Simulation summary

At the PBEsol level, CoCu4Sn [F-43m, No. 216] (remark: not the ground state; doubtful) shows a largest local spin magnetic moment μ_spin of 1.370 μB.

At the HSE06 level, TiVGe4 [F222, No. 22] (remark: without LO-TO splitting) shows a highest phonon wavenumber at q = 0 (without LO–TO splitting) of 329 cm⁻¹.

At the MACE-MPA-0 (machine-learned potential) level, orthorhombic magnesium silicon nitride [Pna21, No. 33] (-2.4% strain applied along the [100] axis) shows a cell volume per atom of 11 Å³/atom.

According to PBEsol, silicon(IV) selenide [I-42d, No. 122] (+1.2% isotropic strain within the (001) plane) has a calculated Eg^dir of 2.404 eV.

At the PBEsol+SOC level, CaIrMnSi2 [I-4m2, No. 119] shows a calculated band gap Eg of 0.0 eV.

At the PBEsol level, AgZnAsO4 [I-4, No. 82] (+0.75% isotropic strain within the (001) plane) shows an ε(0) of 9.

According to HSE06, Ti4InSiN2 [P-6m2, No. 187] has a DOS within ~0.2 eV of EF of 0.392 states/eV per atom, a Hill-averaged shear modulus GH of 106.1 GPa, a modulus of elasticity (Hill average) of 265.1 GPa, a C11 of 300.1 GPa, a C12 of 84.15 GPa and a C13 of 129.8 GPa.

According to revTPSS, ordered Mg0.5Zn0.5O [P4/mmm, No. 123] has a calculated Eg^dir of 2.912 eV. Measurements on Mg0.5Zn0.5O (alloy, P63mc) find a band gap of 4.5 eV (film).

According to HISS, Sc3PtO [Pm-3m, No. 221] has a DOS within ~0.2 eV of EF of 0.830 states/eV per atom.

At the PBEsol level, La2PdCuZn4 [Amm2, No. 38] shows an elastic-constant Debye temperature TD of 243.0 K.

At the r2SCAN level, PtAlSn [F-43m] shows a cell volume per atom of 20 Å³/atom.

According to PBEsol, CsCu3S2 [P-3m1, No. 164] has a cell volume per atom of 26 Å³/atom.

At the PBEsol+D3(BJ) level, CNH6F [R3m, No. 160] shows a calculated band gap Eg of 6.3 eV.

At the PET-OMAD-S (machine-learned potential) level, SrPtCu [P-6m2, No. 187] shows a C44 of 27.14 GPa, a Hill-averaged Poisson ratio of 0.333, an aggregate compressional wave velocity VP of 3.579 km s⁻¹, a S-wave velocity of the polycrystalline material of 1.792 km s⁻¹ and an elastic-constant Debye temperature TD of 214.4 K.

According to HSE06, In5AsSb4 [R3m] (remark: doubtful: it includes the strain energy of another functional's geometry) has a ΔHf of -0.2 eV/atom.

At the PBEsol level, ZnH4O2Br2 [C2/m, No. 12] shows a cell volume per atom of 14 Å³/atom. Experimentally, ZnH4O2Br2 (Immm) has a volume of 15.95 Å³/atom (diffraction).

According to r2SCAN, ordered AlAs0.5Sb0.5 [P3m1, No. 156] (at a pressure of 1 GPa) has a relative change in volume ΔV/V0 of -1.514 %.

According to r2SCAN, C [Fd-3m] (+3% shear strain between [110] and [001]) (remark: without LO-TO splitting) has a highest phonon wavenumber at q = 0 (without LO–TO splitting) of 1363 cm⁻¹. Measurements on unstrained C (diamond, Fd-3m) find a highest zone-centre phonon of 1332 cm⁻¹ (single crystal, Raman).

At the LDA level, ordered Zr0.5Ti0.5Se3 [Pm, No. 6] (remark: doubtful: it includes the strain energy of another functional's geometry) shows a ΔHf of -1.0 eV/atom.

At the r2SCAN level, hexagonal Mn3Sn [P63/mmc] (remark: without LO-TO splitting) shows a highest phonon wavenumber at q = 0 (without LO–TO splitting) of 229 cm⁻¹.

At the PBEsol level, Cu3Ir4Sn2 [P-3m1, No. 164] shows a cell volume per atom of 14 Å³/atom.

According to HSE06, ordered Sn0.25Ge0.125Si0.625 [Cmm2, No. 35] has a ΔHf of 0.1 eV/atom.

According to HSE06, MgCuAl [P-62m] has a ΔHf of -0.1 eV/atom.

According to PBEsol, V2CP MAX phase has an intrinsic resistivity at 300 K of 19 μΩ·cm.